Computed values

Calculations on Rb₂KYCl₆ (space group P2₁/c, no. 14) with r2SCAN+rVV10 yield a size of the K NMR quadrupolar coupling C_Q of 0.764 MHz, a maximum potassium nuclear quadrupole resonance (NQR) frequency of 0.396 MHz, a V_zz(Y) of 0.77 ×10²¹ V/m² and an electric field gradient asymmetry η at the yttrium nucleus of 0.76.

With DFT (r2SCAN), we obtain for FePt₆In (space group P4/mmm, no. 123) a shear modulus μ of 76.2 GPa, a Young's modulus of 206 GPa, a Poisson ratio of 0.35, a ρ of 18 g/cm^3, a K of 232 GPa and an elastic anisotropy index Aᵁ of 0.32.

Calculations on RbNa2Mn3(P2O7)2Cl (space group C2/c) with r2SCAN+U yield a V_zz(Rb) of 3.86 ×10²¹ V/m², an electric field gradient asymmetry η at the rubidium nucleus of 0.65, a size of the Rb NMR quadrupolar coupling C_Q of 12.5 MHz, a maximum rubidium nuclear quadrupole resonance (NQR) frequency of 6.66 MHz, a V_zz(Na) of -0.93 ×10²¹ V/m² and an electric field gradient asymmetry η at the sodium nucleus of 0.30.

Calculations on Ba₃Ni₆V₂O₈(AsO₄)₄ (space group P1, no. 1) with r2SCAN+U yield an average QTAIM charge of Ba of 1.69 e, an average QTAIM charge of Ni of 1.39 e, an average QTAIM charge of V of 2.25 e, an average QTAIM charge of As of 2.77 e and an average QTAIM charge of O of -1.21 e.

With r2SCAN+rVV10, we obtain for C₁₂H₈CuN₄O₂ (space group P2₁, no. 4) a ΔE_f of -0.1 eV atom⁻¹.

With DFT (r2SCAN), we obtain for MgNi₃Sn₃ (space group R3̄, no. 148) a real permittivity ε′ at 633 nm of 3.9 and an imaginary part of the dielectric constant at a wavelength of 633 nm of 25.

Calculations on Tl2PuF6 (space group P42/mnm) with DFT (r2SCAN) yield a net magnetization of 0.4 μB/atom.

With DFT (r2SCAN), we obtain for Ti4CuO2 (space group Cmcm) a free-carrier plasma frequency of 2.96 eV, an rms band velocity at the Fermi level of 2.69 ×10⁵ m/s, a ρ_0λ product of 16.0 ×10⁻¹⁶ Ω m², a lowest Drude plasma frequency of 2.62 eV, a maximum plasma frequency of 3.39 eV and an electrical resistivity times electron mean free path (ρ·λ) for transport along the best axis of 12.6 ×10⁻¹⁶ Ω m².

Calculations on LaCuSi (space group Immm, no. 71) with DFT (r2SCAN) yield a volume per atom of 21 Å³/atom. In the lab, LaCuSi (P63/mmc) shows a volume of 21.41 Å³/atom (diffraction).

Calculations on Au₅Zn₃ (space group P4/mmm, no. 123) with DFT (r2SCAN) yield a closest Au–Zn contact distance of 2.67 Å.

With r2SCAN+U, we obtain for Gd₂V₂O₇ (space group Fd3̄m, no. 227) a 5d-projected electron count per Gd site in the occupied bands of 1.1, an occupied Gd 5d band center relative to the valence band maximum of -4.22 eV, a 4f-projected electron count per Gd site in the occupied bands of 7.1, an occupied Gd 4f band center relative to the valence band maximum of -3.49 eV, a 3d-projected electron count per V site in the occupied bands of 2.9 and an occupied V 3d band center relative to the valence band maximum of -3.43 eV.

Calculations on Yb(IO₃)₃·2H₂O (space group P1̄, no. 2) with r2SCAN+rVV10 yield a dE_g/dP of 13.2 meV/GPa, a theoretical volume deformation potential of the band gap a_V of -0.42 eV, a theoretical volume deformation potential of the minimum direct band gap of -0.43 eV, a d ln M/d ln V of 0.00 and a K of 31.6 GPa.